We ran PBE on cubic silicon hexaboride (remark: from a calculation that gave no moduli) and found that its elastic constant C11 is 406 GPa, its elastic constant C12 is 22.9 GPa, its elastic constant C13 is 22.9 GPa, its elastic constant C33 is 406 GPa, its elastic constant C44 is -10.1 GPa and its elastic constant C66 is -10.1 GPa.
We ran rev-vdW-DF2 on C15 LaRh2 and found that its lattice constant a is 7.640 Å. In experiments on it, a = 7.64 Å (experimental value quoted from earlier work).
We ran PBE on ZrIrSn [P-62c] and found that its lattice constant a is 7.391 Å and its lattice constant c is 7.404 Å. Experimentally, it has a = 7.321, c = 7.322 Å (single crystal, single-crystal X-ray diffraction).
We ran vdW-DF-cx on 1T-zirconium diselenide and found that its volume is 24.6 Å³ per atom.
We ran PBEsol on B20 osmium monosilicide and found that its formation energy is -0.41 eV per atom. When it is measured, the formation enthalpy is -65.2 kJ/mol (298 K).
When scheelite strontium tungstate is calculated with PBE+U (remark: without LO-TO splitting), the highest zone-center phonon is 897 cm⁻¹. Measurements on it find a highest zone-centre phonon of 921 cm⁻¹ (room-temperature Raman scattering).
When potassium tetracyanocadmate [Fd-3m] is calculated with HSE06+D3, the bulk modulus is 17 GPa.
When EuIn2As2 [P63/mmc] is calculated with r²SCAN+D4, the formation energy is -0.80 eV per atom.